DFT results

crystal  space group  system  theory  remark  calculated band-gap energy [eV]  observed
BaCa<sub>3</sub>Se<sub>4</sub>(1 1 0) surface  P4/mmm  12.2 Å film  HSEsol  -  2.87  -
SiGe<sub>3</sub>O<sub>8</sub>  P-4  -  HSE  -  6.22  -
InGaP<sub>2</sub>(0 1 0) surface  Cm  8.0 Å film  HISS  -  2.20  bulk Ga0.5In0.5P (alloy, F-43m): band gap = 1.9 eV (298 K, direct, random alloy (disordered Ga/In))
NaLiTe  Pnma  -  HSE  -  3.18  -
MnCoFe<sub>6</sub>Ni<sub>16</sub>  Cmmm  -  HSE  -  0.00  -
NiPtBi<sub>2</sub>  P-3m1  -  optB86b-vdW  -  0.00  -
WRh3  Pmmn  (001) surface, 14.2 Å film  HSEsol  -  0.00  -
Ba<sub>2</sub>SrAu<sub>3</sub>Zn<sub>6</sub>Ga<sub>3</sub>  Fmm2  -  HISS  -  0.00  -
BaZn<sub>2</sub>Sb<sub>2</sub>(11-20) surface  P-3m1  4.5 Å film  HSE  -  1.64  -
LiLuTe<sub>2</sub>(11-20) surface  R-3m  14.7 Å film  HISS+SOC  -  1.84  -
ZrTiSn  I4/mmm  (100) surface, 5.9 Å film  HISS  -  0.00  -
CePd2Si2(100) slab  #139  4.1 Å film  GGA-PBEsol  -  0.00  bulk CePd2Si2 (I4/mmm): band gap = 0 eV (a metal, no gap)
CuAl<sub>4</sub>(1 1 0) surface  I4/mmm  4.0 Å film  r²SCAN  -  0.00  -
Ba2SnTe3  C2/c  (001) surface, 9.0 Å film  GGA-PBEsol  -  1.70  -
Y<sub>2</sub>NiPdSi  Cm  -  HSE  -  0.00  -
In<sub>3</sub>GaTe<sub>4</sub>(11-20) surface  R-3m  6.4 Å film  HSE  -  0.00  -
Fe<sub>4</sub>Pt(1 1 0) surface  I4/m  9.2 Å film  HSE  -  0.00  -
Cs<sub>3</sub>AuGe<sub>4</sub>(1 0 0) surface  Pmmn  10.7 Å film  r2SCAN+D3(BJ)-ATM  -  0.38  -
LaCuO3  Pbcm  -  GGA-PBEsol  -  0.90  -
Mg2HfZn3  -  (101) film, about 12 Å thick ({310} on the underlying cubic axes), with In for the outermost Mg  HSE12+SOC  -  0.00  -
Ca4Bi4O8IBr3  Cm  -  r2SCAN0  -  5.23  -
Al<sub>2</sub>InGaTeSe<sub>3</sub>  Pm  -  rev-vdW-DF2  -  0.68  -
Fe<sub>4</sub>P<sub>2</sub>O<sub>11</sub>  P-1  -  r²SCAN  not the ground state  0.32  -
NbGe(0 0 1) surface  P2<sub>1</sub>3  7.6 Å film  r2SCAN+SOC  -  0.00  -